compound & symmetry & system & measured & method & remark & result \\
\hline
Ga4PAsSb2 & Cm & - & - & PET-OMat-S (machine-learned potential) & without LO-TO splitting & top optical phonon 324 cm⁻¹ \\
LiBi & P4/mmm & - & - & WC & doubtful & density of states within about 0.2 eV of the Fermi level 0.321 states/eV per atom \\
WGeSi & I4mm & (110) surface, 9.3 Å film & - & r2SCAN+D3(BJ)-ATM & - & work function 4.3 eV \\
rhombohedral CdMgTe₂ & R3m, #160 & (112̄0) surface plane, 4.6 Å thick film & - & HSE06 hybrid DFT & - & ionization potential 6.2 eV \\
orthorhombic GaIn₂PSb₂ & Imm2, #44 & (010) surface plane, 13.3 Å thick film & - & SCAN & - & computed band gap 0.0 eV \\
tetragonal Cd₂SeTe & P4/nmm, #129 & (100) surface plane, 4.2 Å thick film & - & WC & - & ionization potential 4.8 eV \\
YRh2 & Fd-3m & neutral Rh vacancy, 24-atom cell & - & DFT (PBEsol) & - & mean outward shift of the defect site's first shell of neighbours -0.005 Å; largest shift of a host atom 0.026 Å \\
hcp Pd & - & (0001) surface plane, 9.1 Å thick film & - & optB86b-vdW & - & density of states within about 0.2 eV of the Fermi level 2.284 states/eV per atom \\
monoclinic NiCoGeSi & P2₁/m, #11 & - & - & PET-OMat-S (machine-learned potential) & - & lowest optical phonon at the zone centre (negative if imaginary) 118.0 cm⁻¹ \\
SbAsP2 & P1 & - & - & SevenNet-l3i5+D3(BJ) (machine-learned potential) & - & volume 21 Å³ per atom \\
W4S5Se3 & P3m1 & - & - & PBE+D3(BJ) & - & lattice constant a 3.198 Å; lattice constant c 24.74 Å \\
TaWSSe3 & P3m1 & V substituting for Ta, 1 in 4 & - & PBE+D3(BJ) & - & substitution energy 0.4 eV \\
rhombohedral Al₃Ga₂As₄Sb & R3m, #160 & - & - & MACE-MPA-0 (machine-learned potential) & - & volume 25 Å³ per atom \\
skippenite (Bi2Se2Te) & R-3m & sheet, 3 layers & - & DFT-LDA & - & hole mass (harmonic mean over directions) 0.499 m_e \\
BaHCl & P4/nmm & (100) surface, 11.1 Å film & - & PBE+D3 & - & ionization potential 4.7 eV \\
monoclinic AlGa₄As₅ & Cm, #8 & (010) surface plane, 4.1 Å thick film & - & HSE06@PBE & - & ionization potential 5.7 eV \\
tetragonal NiLiO₂ & I4₁/amd, #141 & (001) surface plane, 4.2 Å thick film & - & DFT (PBE) & - & work function 5.4 eV \\
rhombohedral PtTe & R3̄m, #166 & (112̄0) surface plane, 5.9 Å thick film & - & DFT (PBE) & - & surface energy 0.9 J/m² \\
orthorhombic PdS₂ & Pbca, #61 & - & volume = 18.99 Å³/atom (diffraction) & DFT-LDA & - & volume 18 Å³ per atom \\
rhombohedral Sb₂Se₃ & R3̄m, #166 & neutral V_{Se} center (3-fold site), Se-rich limit, 35-atom supercell & - & PBE+D3(BJ) & - & defect formation energy 1.6 eV \\
monoclinic Al₃Y₂As₂ & C2/m, #12 & (001) surface plane, 14.0 Å thick film & - & DFT (PBEsol) & - & mean distance to the nearest neighbour 2.728 Å; distance between the film's outermost nuclei 12.16 Å; shortest distance between two atoms 2.597 Å \\
δ-Al₃Ni₂ & - & (0001) surface plane, 9.8 Å thick film & - & DFT (PBE) & - & surface energy 1.7 J/m² \\
TaW & Cmm2 & - & - & DFT (PBEsol) & - & density of states within about 0.2 eV of the Fermi level 0.718 states/eV per atom \\
orthorhombic Ta₂O₅ & Cmmm, #65 & Sn_{Ta} center, 1-in-8 replacement & - & PET-OMAD-S (machine-learned potential) & - & substitution energy 6.0 eV \\
hexagonal InPtLa & P6̄2m, #189 & (101̄0) surface plane, 6.6 Å thick film & - & r2SCAN meta-GGA & - & mean distance to the nearest neighbour 2.875 Å; distance between the film's outermost nuclei 5.165 Å; shortest distance between two atoms 2.739 Å \\
orthorhombic NiCo₅Fe₆ & Pmmm, #47 & Cu_{Fe} center (next to 6 Co and 2 Ni), 8.33% Cu substitution & - & DFT (PBEsol) & - & density of states within about 0.4 eV of the Fermi level 0.857 states/eV per atom; spin polarisation near the Fermi level -61.43 %; net spin moment of the cell 48.3 μB; largest spin moment on one atom 2.730 μB \\
W2SSe3 & P21/m & sheet, 2 layers & - & PBE+D3(BJ) & doubtful & hole mass (harmonic mean over directions) 1.192 m_e \\
monoclinic WTa₃HfC₅ & Cm, #8 & - & - & LAK & - & density of states within about 0.4 eV of the Fermi level 0.300 states/eV per atom \\
B27 TiSi & - & - & - & DFT (PBEsol) & - & density of states within about 0.4 eV of the Fermi level 0.399 states/eV per atom \\
cubic ZnCuNi₂ & Fm3̄m, #225 & (110) surface plane, 4.0 Å thick film & - & DFT (PBE) & - & mean distance to the nearest neighbour 2.449 Å; distance between the film's outermost nuclei 2.544 Å; shortest distance between two atoms 2.443 Å \\
monoclinic HgCd₃Sb₄S₈Cl₄ & Pm, #6 & - & - & DFT (PBE) & - & mean electron mass 0.46 electron masses \\
monoclinic CuCo₂ & P2/m, #10 & - & - & MEAM (force field) & - & lowest optical phonon at the zone centre (negative if imaginary) 120.7 cm⁻¹ \\